WC predicts that the neutral P self-interstitial in rhombohedral AlAs2Ga3P2 (space group R3m) (32-atom simulation cell, with respect to the elemental phases) (remark: doubtful: it includes the strain energy of another functional's geometry) has a formation energy of 2.90 eV.
DFT-LDA gives Hf2Sn2S3Te3Se2 (space group Pm) (remark: doubtful: it includes the strain energy of another functional's geometry) a formation energy of -0.71 eV per atom.
GGA-PBE predicts that neutral Li in an interstitial position in wurtzite zinc monoxide (36-atom supercell) has a largest shift of a host atom of 0.151 Å.
PBE0@PBE predicts that As substituting for S (site 2 of 4) in Al2SeS (space group P3m1) (1 in 12) has a calculated gap between filled and empty levels of 1.309 eV and a largest spin moment on one atom of 0.167 μB.
DFT-LDA predicts that Bi2O2Se (space group I4/mmm) has a formation energy of -1.17 eV per atom. In the lab, Bi2O2Se (I4/mmm) shows a formation enthalpy of -437.7 kJ/mol (298 K, temperature dependence of measured decomposition pressure).
optB88-vdW gives a two-dimensional structure of rhombohedral BiInSe2Te (space group R3m) (layer count 2) (remark: doubtful) an electron affinity of 5.10 eV.
GGA-PBE predicts that the (100) orthorhombic PdSi2Ti surface (space group Pmn21) (7.8-Å-thick slab) has a surface energy of 1.12 J/m².
r2SCAN meta-GGA gives a two-dimensional structure of Ga2In2SSeTe2 an energy of mixing from In4Te2SeS and Ga4Te2SeS as such sheets of 9.445 meV/atom.
r2SCAN meta-GGA predicts that the (11-20) rhombohedral ordered In0.5Ga0.5Te surface (space group R-3m) (4.3-Å-thick slab) has a surface energy of 0.15 J/m².
GGA-PBEsol gives B2 ruthenium monosilicide a formation energy of -0.69 eV per atom. As measured, RuSi (phase not stated) has a formation enthalpy of -84.5 kJ/mol (298 K).
GGA-PBE predicts that neutral B in an interstitial position in orthorhombic Co2GeNi2Si7 (space group Fmm2) (24-atom simulation cell, with respect to the elemental phases) has a formation energy of 3.17 eV.
AM05 gives cubic molybdic oxide (MoO3) (space group Pm-3m) a density of states within about 0.4 eV of the Fermi level of 0.198 states/eV per atom.
r2SCAN meta-GGA predicts that neutral antisite Ti on the Ta sublattice in orthorhombic Ge2Si2TaTi3 (space group Pmmm) (32-atom simulation cell, with respect to the elemental phases) (remark: doubtful: it includes the strain energy of another functional's geometry) has a formation energy of -0.75 eV.
GGA-PBE predicts that the (001) surface of IrRu2NiGe2 (space group P-4m2) (18.7 Å film) has a surface energy of 1.50 J/m².
r2SCAN meta-GGA predicts that monoclinic Cd2SSe2TeZn2 (space group P2) has a density of 5.328 g/cm³, a mean distance to the nearest neighbour of 2.487 Å, a lattice constant a of 5.909 Å, a lattice constant b of 6.002 Å, a lattice constant c of 5.916 Å and a β of the conventional cell of 90.75 °.
GGA-PBEsol predicts that the neutral Zr vacancy in hexagonal zirconium(III) nitride (ZrN) (space group P63/mmc) (36-atom simulation cell, +1.5% equibiaxial strain parallel to (0001)) has a mean outward shift of the defect site's first shell of neighbours of 0.120 Å and a largest shift of a host atom of 0.124 Å.